We ran DFT (PBE) on Fe₄Ni (space group R3̄m, no. 166) (at 6 GPa) and found that its cell volume per atom is 11 Å³ per atom. When ScAl₃O₆ (space group R3̄, no. 148) is calculated with DFT-LDA, the cell volume per atom is 10 Å³ per atom. We ran DFT (PBE) on Cd₂SnGeO₆ (space group R3, no. 146) and found that its cell volume per atom is 13 Å³ per atom. When SrCu₂As₂ (space group P3̄m1, no. 164) (-1.2% biaxial strain in the (0001) plane) is calculated with r2SCAN meta-GGA, the cell volume per atom is 20 Å³ per atom. When InAl₂Sb₃ (space group I4̄m2, no. 119) is calculated with SevenNet-l3i5 (machine-learned potential), the cell volume per atom is 32 Å³ per atom. We ran MACE-MPA-0 (machine-learned potential) on Mg₂La (space group P6₃/mmc, no. 194) and found that its cell volume per atom is 28 Å³ per atom. Measurements on Mg2La (Fd-3m) find a volume of 28.49 Å³/atom (295 K, diffraction). We ran PW91 on sphalerite (ZnS) (+1% uniaxial strain along [111]) and found that its calculated energy band gap is 2.1 eV. Experiment gives unstrained ZnS (sphalerite, F-43m) a band gap of 3.6 eV. When Dy₃CrPt₂Sb₃ (space group I4₁md, no. 109) is calculated with DFT (PBE), the cell length a is 4.176 Å and the unit cell dimension c is 49.58 Å. When Sr4Gd3Cu3 (space group P63mc) is calculated with PBE+U, the cell length a is 10.54 Å and the unit cell dimension c is 6.825 Å. We ran DFT (PBEsol) on W₂Nb₃ (space group Fmmm, no. 69) (remark: without LO-TO splitting) and found that its ω_max(Γ) is 218 cm⁻¹. When Sn6SiO8 (space group P63mc) (-0.5% uniaxial strain along [0001]) is calculated with DFT (PBE), the mean strain normal to the load axis is 0.123 %. When InGaAsSb (space group R3m, no. 160) (-2% biaxial strain in the (0001) plane) is calculated with DFT-LDA, the cell length a is 4.183 Å, the unit cell dimension c is 21.44 Å, the density ρ is 5.846 g cm⁻³, the average nearest-neighbor distance is 2.564 Å, the shortest bond length from In to its first coordination sphere is 2.600 Å and the maximum distance from In to its first-shell neighbors is 2.702 Å. We ran DFT (PBEsol) on SnSi₃CGe₃ (space group Cm, no. 8) (+1.5% biaxial strain in the (100) plane, other dimensions held) and found that its calculated energy band gap is 0.0 eV. We ran DFT (PBE) on a free-standing 2D crystal of SnPtSe₄ (-1.2% uniaxial strain in its plane, at right angles to a shortest lattice vector) (remark: without LO-TO splitting) and found that its ω_max(Γ) is 230 cm⁻¹. We ran rSCAN on In₄P₃As (space group Cm, no. 8) and found that its CBM effective mass is 0.06 m_e. When KNaTaNbO₆ (space group Pmmm, no. 47) is calculated with DFT (PBEsol), the cell volume per atom is 12 Å³ per atom. We ran r2SCAN meta-GGA on ZrNbRu₂Si₂ (space group Pm, no. 6) (+1% biaxial strain in the (010) plane) and found that its cell length a is 6.614 Å, its unit cell dimension b is 3.708 Å, its unit cell dimension c is 11.29 Å, its density ρ is 7.958 g cm⁻³, its average nearest-neighbor distance is 2.544 Å and its shortest bond length from Si to its first coordination sphere is 2.404 Å. We ran WC on KIn₂CSb (space group P4mm, no. 99) (remark: doubtful) and found that its DOS near EF (about ±0.2 eV) is 0.296 states/eV per atom. We ran DFT (PBEsol) on CoNi₃Al₄ (space group Im3̄m, no. 229) (+1% biaxial strain in the (001) plane, other dimensions held) and found that its average nearest-neighbor distance is 2.489 Å, its shortest bond length from Ni to its first coordination sphere is 2.489 Å and its maximum distance from Ni to its first-shell neighbors is 2.489 Å. We ran PET-OMat-S (machine-learned potential) on SbAlN₂ (space group Pmc2₁, no. 26) and found that its cell volume per atom is 17 Å³ per atom. When GaAlAsSb (space group R3m, no. 160) is calculated with rVV10, the cell volume per atom is 27 Å³ per atom. We ran MACE-MPA-0 (machine-learned potential) on Sc₂BiRuO₆ (space group R3, no. 146) and found that its VRH shear modulus G is 46.25 GPa, its VRH Young's modulus is 125.4 GPa, its C11 is 209.2 GPa, its C12 is 130.7 GPa, its C13 is 110.8 GPa and its C33 is 185.6 GPa. We ran PBE+D3(BJ) on In3GaSe3S (space group P3m1) and found that its CBM effective mass is 0.09 m_e. When Na₆LiAgS₄ (space group C2/m, no. 12) is calculated with DFT (PBEsol), the CBM effective mass is 0.35 m_e. When GaAlN₂ (space group Cm, no. 8) is calculated with optB88-vdW, the calculated energy band gap is 3.0 eV. When Al₂InGa₃As₆ (space group P31m, no. 157) (+1.6% biaxial strain in the (0001) plane, other dimensions held) is calculated with GFN1-xTB (tight binding), the wavenumber of the lowest-lying optical phonon at the Brillouin zone centre (negative if imaginary) is 38.66 cm⁻¹. We ran DFT (PBEsol) on NaCaI₃ (space group Pnma, no. 62) and found that its calculated energy band gap is 3.4 eV. When Co₁₀NiAg (space group P3m1, no. 156) is calculated with PET-OMat-S (machine-learned potential), the cell volume per atom is 11 Å³ per atom. We ran SevenNet-0 (machine-learned potential) on Fe₃Co₇ (space group Amm2, no. 38) (+2% biaxial strain in the (001) plane) and found that its cell volume per atom is 11 Å³ per atom. When Ga₂TeSe (space group R3m, no. 160) is calculated with DFT-LDA, the cell volume per atom is 26 Å³ per atom. When ZrPtGe₂ (space group Pmn2₁, no. 31) (+3.6% biaxial strain in the (010) plane) is calculated with rSCAN, the DOS near EF (about ±0.2 eV) is 0.382 states/eV per atom. We ran DFT (PBE) on GaYN₂ (space group P3m1, no. 156) and found that its CBM effective mass is 0.18 m_e.